fluorite-type AuGa₂ by DFT-HSE06 => formation energy -0.2 eV atom⁻¹
cubic Laves phase LaRu₂ by DFT-r2SCAN => formation energy -0.1 eV atom⁻¹
Ti₅Ge₃ in No. 193 by AM05 => formation energy -0.8 eV atom⁻¹; vs expt.: formation enthalpy = -558.4 kJ/mol, or -0.7234 eV/atom (powder, 298 K, Knudsen effusion mass spectrometry)
Bi₂Ga₄O₉ in No. 55 by r²SCANh => formation energy -1.8 eV atom⁻¹
demicheleite-(Cl) (bismuth sulfide chloride) in No. 62 by vdW-DF2 => formation energy -0.8 eV atom⁻¹; vs expt.: formation enthalpy = -208 kJ/mol (give or take 0.023, at 298 K, from decomposition pressures)
rock-salt ThN in Fm-3m by OFR2 => formation energy -1.7 eV atom⁻¹; vs expt.: formation enthalpy = -93.5 kcal/mol (single crystal, 298 K)
alpha-potassium hydrogen fluoride by RPBE => formation energy -2.2 eV atom⁻¹; vs expt.: formation enthalpy = -927.7 kJ/mol (298.15 K)
cubic Laves phase PrPt₂ by BEEF-vdW, with its ensemble's spread => formation energy -1.0 eV atom⁻¹